{"formula": "InGa2Al3As6", "sg": "P31m", "xc": "PET-MAD-S 1.6 (machine-learned potential)", "mean atomic volume [Å^3/atom]": 23.7}
{"formula": "GeSi5C6", "sg": "P3m1", "xc": "GGA-PBE", "mean atomic volume [Å^3/atom]": 10.8}
{"formula": "MnP-type palladium monosilicide", "sg": "Pnma", "xc": "MACE-MPA-0 (machine-learned potential)", "mean atomic volume [Å^3/atom]": 14.7, "experimental value": "volume 14.65 Å³/atom (diffraction)"}
{"formula": "In2GaAlO6", "sg": "P-6m2", "case": "biaxially strained by -2% in the (11-20) plane", "xc": "DFT-LDA", "mean atomic volume [Å^3/atom]": 10.8}
{"formula": "InAuO", "sg": "Cmme", "xc": "AM05", "remark": "doubtful: it relaxed to a cell whose proportions differ from the given one's by over 8%", "mean atomic volume [Å^3/atom]": 19.4}
{"formula": "InAlP2", "sg": "P-4m2", "case": "+0.5% biaxial strain in the (001) plane", "xc": "CHGNet 0.3.0+D3(BJ) (machine-learned potential)", "mean atomic volume [Å^3/atom]": 22.3}
{"formula": "SrPbRu2O6", "sg": "I-42m", "xc": "MACE-MPA-0 (machine-learned potential)", "mean atomic volume [Å^3/atom]": 12.7}
{"formula": "Ag2CuSn", "sg": "P-6m2", "case": "P = 8 GPa", "xc": "GGA-PBEsol", "mean atomic volume [Å^3/atom]": 16.3}
{"formula": "ordered Ga0.5Al0.5As", "sg": "P3m1", "case": "P = 1.5 GPa", "xc": "GGA-PBE", "mean atomic volume [Å^3/atom]": 23.1}
{"formula": "Sn3SeTe2", "sg": "P-3m1", "xc": "GGA-PBEsol", "mean atomic volume [Å^3/atom]": 29.2}
{"formula": "rhombohedral bismuth ferrite", "sg": "R3c", "case": "uniaxial strain ε = -2% along [1-100]", "xc": "CHGNet 0.3.0 (machine-learned potential)", "mean atomic volume [Å^3/atom]": 12.8, "experimental value": "unstrained BiFeO3 (R3c): volume 12.36 Å³/atom (296 K, diffraction)"}
{"formula": "Ag3I2Br", "sg": "P-6m2", "xc": "GGA-PBE", "mean atomic volume [Å^3/atom]": 28.4}